Formula	Symmetry	System	Method	Volume [Å³ per atom]	experimental value
tetragonal ordered Ba2Zr0.5Ti0.5SnO6	I4/mmm	-	PBEsol	13.9	-
tetragonal HfWO5	I4mm	at 20 GPa	r2SCAN+SOC	13.9	-
tetragonal BaAl2SnO6	I-42m	-	r2SCAN	10.9	-
tetragonal W2Al	P42/mnm	-0.5% biaxial strain in the (110) plane	PET-OMat-S (machine-learned potential)	15.3	-
orthorhombic Cu3Sn	Pmmn	at 3 GPa	PBE	14.3	Cu3Sn (Pmmn) at ambient pressure: volume = 14.05 Å³/atom (diffraction)
tetragonal SnSi2	I-4m2	+0.8% biaxial strain in the (110) plane	PET-MAD-S 1.6 (machine-learned potential)	24.9	-
monoclinic MnSbO3	C2/m	-	PBE+U	12.8	-
orthorhombic Ta3VS10	Pmm2	-	PBE	22.1	-